Computed values

Compound  Symmetry  Method  Bulk elastic modulus [GPa]  experiment
Zn3Fe2SiS8  P21  r2SCAN meta-GGA  47  -
Ca2Bi2(PO4)3Cl  P1  r2SCAN meta-GGA  63  -
GdN  Fm-3m  r2SCAN meta-GGA  159  -
ScTi3Mn8  R3m  DFT (PBEsol)  215  -
CaMnN2  P21/c  r2SCAN meta-GGA  83  -
Ca38Mn7Bi15N15  P4/mmm  r²SCAN+rVV10  63  -
AlVO4  Cmcm  r2SCAN meta-GGA  122  -
double perovskite Ca2MnWO6  -  r²SCAN+U  145  -
CdInSnMoO6  R3  r²SCAN+U  180  -
MgBe8P6  P2/m  r2SCAN meta-GGA  92  -
MgPd6Ga8  R-3  r2SCAN meta-GGA  122  -
CrMoO3  P2/c  r²SCAN+U  208  -
VCr2CAs  Cmcm  r2SCAN meta-GGA  144  -
LiBi2AsTe2  P-3m1  r²SCAN+rVV10  43  -
NiCoRuO4  Imma  r²SCAN+U  180  -
ZnMn3Te4  P-3m1  r²SCAN+rVV10  22  -
wurtzite InSb  P63mc  r²SCAN+rVV10  46  InSb (zincblende, F-43m): bulk modulus = 47 GPa
Ag2ReCl6  R-3  r²SCAN+rVV10  28  -
YAg2O4  C2/c  r2SCAN meta-GGA  151  -
ZnMn2O4  I41/amd  r²SCAN+U  157  bulk modulus = 197 GPa
Mg3IrO6  P-31c  r2SCAN meta-GGA  152  -
Ni2B  Cmce  r2SCAN meta-GGA  251  Ni2B (I4/mcm): bulk modulus = 236.8 GPa (powder, high-pressure X-ray diffraction)
Pb2PoS  P63/mmc  r²SCAN+rVV10  49  -
HfNbC2  R-3m  r2SCAN meta-GGA  280  -